DFT results

CuAgY2Cl8 (P-4, tetragonal) by PBE (remark: doubtful) => effective mass of electrons 0.78 mₑ
rhombohedral NbKO3, under biaxial strain of +1.6% in the (0001) plane by PBE => strain along the (0001) plane normal -0.632 %
LiCa3MgB3N6 (R-3m), +1.2% biaxial strain in the (0001) plane by PBEsol => cell volume per atom 12.0 Å3/atom
Zn4SSeTe2 (P3m1, trigonal) by PET-OMAD-S (machine-learned potential) (remark: without LO-TO splitting) => ω_max(Γ) 313 1/cm
BAlP2 (R3m, rhombohedral) by LDA => effective mass of electrons 0.32 mₑ
Cr4MgCoO8 (F-43m, cubic) by PBEsol (remark: not the ground state; doubtful) => magnetic moment 1.07 μ_B/atom
W2NbCN2 (Pm) by r2SCAN => cell volume per atom 11.2 Å3/atom
BiSr4Sb (Cmcm, orthorhombic) by PBEsol => density ρ 5.086 g/cm^3, mean nearest-neighbor separation 3.367 Å, lattice parameter a 7.084 Å, b 17.76 Å, lattice parameter c 7.071 Å
MoTa2HfC4 (Pmm2, orthorhombic) by PET-OMAD-S (machine-learned potential) => cell volume per atom 11.0 Å3/atom
ordered Ga0.5Al0.5N (P3m1, trigonal), under biaxial strain of -1% in the (0001) plane by CHGNet 0.3.0 (machine-learned potential) => energy difference ΔE with respect to the unstrained lattice 2.311 meV atom⁻¹, average of the two in-plane principal stresses (tension taken as positive) -3.408 GPa
BiRu3Hf3As2 (P3, trigonal), under biaxial strain of +4.5% in the (0001) plane by PBEsol => calculated band-gap energy 0.00 eV
ZnGaInO4 (R3m, rhombohedral), [0001] axis strained uniaxially by -4.5% by LDA => energy difference ΔE with respect to the unstrained lattice 13.76 meV atom⁻¹, applied uniaxial stress (σ > 0 for tension) -8.359 GPa
GeSb2S4 (I-4m2, tetragonal) by PBE => formation energy per atom -0.16 eV per atom
Sn2TiHfS8 (C2/m, monoclinic), strained +3% in shear between [100] and [010] by MACE-MPA-0+D3(BJ) (machine-learned potential) => energy difference ΔE with respect to the unstrained lattice 1.825 meV atom⁻¹, tangential stress 0.885 GPa
FePtF4 (I4/mcm, tetragonal) by PBE+U => cell volume per atom 12.6 Å3/atom
ZrPtSi2 (Pmc21), -2% uniaxial strain along [010] by PBEsol => mean density of states in a window of roughly ±0.2 eV centred on E_F 0.508 states/eV per atom, energy difference ΔE with respect to the unstrained lattice 4.066 meV atom⁻¹, applied uniaxial stress (σ > 0 for tension) -3.950 GPa
GeCSi10 (Cm, monoclinic) by GFN1-xTB (tight binding) (remark: without LO-TO splitting) => ω_max(Γ) 603 1/cm
ZnSiCS (P3m1) by MACE-MPA-0 (machine-learned potential) => C44 38.21 GPa, polycrystalline Poisson's ratio ν (Hill average) 0.307, polycrystalline longitudinal elastic wave velocity v_l 6.692 km/s, polycrystalline shear wave velocity 3.529 km/s, Debye characteristic temperature from elastic data 481.3 K
AlSb (F-43m), on the lattice of GaSb by RPBE (remark: without LO-TO splitting) => ω_max(Γ) 302 1/cm [experiment: unstrained AlSb (F-43m): highest zone-centre phonon 319 cm⁻¹ (infrared reststrahlen reflectivity)]
ordered InTe0.5Se0.5 (R3m, rhombohedral) by PBE+D3 => cell volume per atom 33.3 Å3/atom
Re2CuNaO8 (I-4, tetragonal) by SevenNet-l3i5 (machine-learned potential) (remark: without LO-TO splitting) => ω_max(Γ) 1027 1/cm
trigonal GeSb4Te7, under biaxial strain of -2.4% in the (0001) plane by HSE06@PBE (remark: doubtful: the step to a band edge, which was taken from another method's bands, may not hold here) => calculated band-gap energy 0.41 eV [experiment: GeSb4Te7 (amorphous): optical gap 0.5 eV (film, optical transmission)]
LiAu4 (R-3m, rhombohedral) by PBE => density ρ 15.39 g/cm^3, mean nearest-neighbor separation 2.783 Å, lattice parameter a 2.879 Å, lattice parameter c 35.85 Å, mean distance d_avg of the 12 nearest atoms from the Li site 2.799 Å
SnPbSTe (Pmm2, orthorhombic), +1% biaxial strain parallel to (001), zero out-of-plane strain by PBE => calculated band-gap energy 0.00 eV